Compound; Space group; Case; measured; Theory; Remark; Result
tetragonal calcium titanium oxide; P4mm; -; CaTiO3 (Pnma): band gap = 3.5 eV (approximate value); GW (G0W0 from PBE); -; theoretical band gap 3.99 eV
pyrochlore Lu2O7Zr2; Fd-3m; -; -; MACE-MPA-0 (machine-learned potential); -; "shear modulus (Hill average) 87.05 GPa; Young's modulus (Hill average) 222.3 GPa; elastic constant C11 314.9 GPa; elastic constant C12 91.57 GPa; elastic constant C44 73.64 GPa; Poisson's ratio (Hill average) 0.277"
tetragonal HfZrTi2O8 (hafnium zirconium titanium oxide); I-4; -; -; SevenNet-0 (machine-learned potential); -; formation energy -3.27 eV/atom
Ag3Cu3Sn2; Pmm2; -; -; LDA (VWN); -; theoretical band gap 0.00 eV
trigonal intermetallic FePtNi; P3m1; -; -; EAM (force field); -; volume 12.1 Å³/atom
WSTe; P-6m2; +2.4% biaxial strain in the (0001) plane; -; PET-MAD-S 1.6+D3(BJ) (machine-learned potential); -; volume 22.0 Å³/atom
tetragonal PbSeSnTe; P4/mmm; -; -; RPBE; -; volume 33.0 Å³/atom
B2 RuTi; -; (110)-plane biaxial strain: -1.6%; unstrained RuTi (Pm-3m): volume = 14.42 Å³/atom (diffraction); PBE; -; volume 14.3 Å³/atom
Fe2W Laves phase; -; -; -; rSCAN; -; "density of states within about 0.4 eV of the Fermi level 0.951 states/eV per atom; spin polarisation near the Fermi level -7.53 %; largest spin moment on one atom 2.391 μB"
orthorhombic RuVO4 (ruthenium vanadium oxide); Cmmm; (001)-plane biaxial strain: +0.5%; -; LDA; -; density of states within about 0.2 eV of the Fermi level 0.570 states/eV per atom
rhombohedral KSScTe; R3m; -; -; LDA; -; hole mass (harmonic mean over directions) 0.292 m_e
InGa2AlTe4; P3m1; -; -; vdW-DF-cx; -; formation energy -0.29 eV/atom
rhombohedral B2CdO6Zr; R-3; under biaxial strain of +2% in the (0001) plane, other dimensions fixed; -; PBE; -; mean electron effective mass 0.66 m_e
Au10NiPb3O12; C2; -; -; PBE+U; -; formation energy -0.61 eV/atom
trigonal ordered In0.5Al0.5Sb; P3m1; cell parameters taken from InGaSb2; -; PET-OMat-S (machine-learned potential); without LO-TO splitting; highest zone-center phonon frequency 289 cm-1
trigonal MoS3SeW; P3m1; under uniaxial strain of -4.5% in the [0001] direction; -; r²SCAN; -; theoretical smallest direct gap 1.165 eV
tetragonal Mn6InZnN2 (manganese indium zinc nitride); P4/mmm; -; -; LDA; -; formation energy -0.35 eV/atom
rhombohedral ordered Cd0.5Hg0.5Se; R3m; -; -; Stillinger-Weber (force field); -; bulk modulus 53 GPa
orthorhombic ordered Si0.5Ge0.25Sn0.25; Pmm2; (001)-plane biaxial strain: -2.4%; -; PBE; -; volume 24.0 Å³/atom
thortveitite-type cadmium pyrovanadate; -; (001)-plane biaxial strain: -3.6%; unstrained Cd2V2O7 (P-1): volume = 12.79 Å³/atom (296 K, diffraction); r²SCAN; -; volume 13.8 Å³/atom
orthorhombic ordered Ge0.25Si0.75; Pmm2; -; -; HSE06; -; theoretical band gap 1.04 eV
orthorhombic aluminium tantalate; Cmc2_1; (001)-plane biaxial strain: -0.75%; unstrained AlTaO4 (C2/m): volume = 11.73 Å³/atom (diffraction); r²SCAN; -; volume 11.8 Å³/atom
B1 silver(I) chloride; -; initial structure: P21/m; static permittivity = 11.1; PBEsol; -; static dielectric constant 12.2
In2GaAlO6; P-6m2; -; -; GW (G0W0 from PBE); -; theoretical smallest direct gap 3.358 eV